{"formula": "wurtzite-stannite Cu2CdSiS4", "case": "at 5 gigapascals", "xc": "vdW-DF-C09", "calculated minimum vertical band gap [eV]": 1.460, "observed": "Cu2CdSiS4 (Pmn21) at ambient pressure: band gap 2.52 eV (powder, UV/Vis/NIR diffuse reflectance)"}
{"formula": "GaAl2As3", "sg": "P3m1, No. 156", "case": "+2.4% biaxial strain parallel to (0001)", "xc": "TPSSh", "calculated minimum vertical band gap [eV]": 1.491}
{"formula": "InS (indium(II) sulfide)", "sg": "Pnnm, No. 58", "case": "+1% [001] uniaxial strain", "xc": "TASK", "calculated minimum vertical band gap [eV]": 2.740, "observed": "unstrained InS (orthorhombic, Pnnm): smallest direct gap 2.58 eV (single crystal, 10 K, optical absorption)"}
{"formula": "Ca2AuO2I", "sg": "R-3m, No. 166", "xc": "HSE06", "calculated minimum vertical band gap [eV]": 3.843, "optical transition energy (median) [eV]": 7.890}
{"formula": "Ca3MgMo4O16", "sg": "C2, No. 5", "case": "+4.5% [001]/[010] shear strain", "xc": "HSE06", "calculated minimum vertical band gap [eV]": 4.356}
{"formula": "Cd4SnO5", "sg": "I4", "xc": "HSE06", "calculated minimum vertical band gap [eV]": 2.568}
{"formula": "Ba2HgSbBi", "sg": "Cmc21, No. 36", "case": "(001) biaxial strain, ε∥ = +1.5%, ε⊥ = 0", "xc": "r2SCAN", "remark": "doubtful: the gap is so narrow that the bands may be crossed or inverted", "calculated minimum vertical band gap [eV]": 0.079}
{"formula": "ordered Sr0.8Ca0.2O", "sg": "I4/m, No. 87", "xc": "HSE06", "calculated minimum vertical band gap [eV]": 4.913}
{"formula": "WMo3S2Te6", "sg": "Imm2, No. 44", "case": "+0.5% biaxial strain parallel to (010)", "xc": "r²SCAN+rVV10", "calculated minimum vertical band gap [eV]": 0.593}
{"formula": "Cs2Rh2NiS4", "sg": "Cmme, No. 67", "case": "-1.6% biaxial strain parallel to (001)", "xc": "PBEsol", "calculated minimum vertical band gap [eV]": 0.290}
{"formula": "CS2 (carbon bisulfide)", "sg": "Pbcn, No. 60", "xc": "HSE06+D3", "calculated minimum vertical band gap [eV]": 4.103, "directionally averaged hole effective mass (harmonic mean) [m_e]": 1.371}
{"formula": "AgZnSbSe2", "sg": "P21/m, No. 11", "xc": "HSE06", "calculated minimum vertical band gap [eV]": 1.007}
{"formula": "C2H12Ga2N2", "sg": "P21/c, No. 14", "xc": "vdW-DF-cx", "calculated minimum vertical band gap [eV]": 4.993}
{"formula": "ordered GaAs0.4Sb0.6", "sg": "I-4m2, No. 119", "xc": "HSE06", "calculated minimum vertical band gap [eV]": 0.773}
{"formula": "C6H6AlIO2", "sg": "P-1, No. 2", "xc": "rVV10", "calculated minimum vertical band gap [eV]": 2.990}
{"formula": "NaPbSeF", "sg": "P4/nmm, No. 129", "xc": "HSE06", "calculated minimum vertical band gap [eV]": 2.570, "directionally averaged hole effective mass (harmonic mean) [m_e]": 0.871}